First-principles data

r2SCAN predicts that Sr3P2S8 [P-3m1] has a cell volume per atom of 24 Å³/atom.
r2SCAN+rVV10 predicts that TiSnS3 [Pnma] has a cell volume per atom of 21 Å³/atom.
r2SCAN predicts that La2NpS5 [Pnma] has a cell volume per atom of 24 Å³/atom.
r2SCAN gives YMgNi2Ga2 [P-3m1] a cell volume per atom of 17 Å³/atom.
r2SCAN predicts that Ba8Mg2In [Immm] has a cell volume per atom of 48 Å³/atom.
r2SCAN predicts that Ca3Mg7Al2 [R-3m] has a cell volume per atom of 26 Å³/atom.
r2SCAN gives Cs3P6N11 [P4132] a cell volume per atom of 15 Å³/atom.
As measured, AgF2 (Pbca) has a volume of 13.59 Å³/atom (diffraction). r2SCAN+rVV10 predicts that AgF2 [Cmce] has a cell volume per atom of 14 Å³/atom.
r2SCAN gives Ru2FeGa [P4/mmm] a cell volume per atom of 13 Å³/atom.
r2SCAN+rVV10 predicts that RbUSe2Cl [P21/m] has a cell volume per atom of 33 Å³/atom.
r2SCAN+U gives Ni3Sn2V(PO4)6 [R3] a cell volume per atom of 12 Å³/atom.
r2SCAN predicts that Hf3NbAl8 [R3m] has a cell volume per atom of 17 Å³/atom.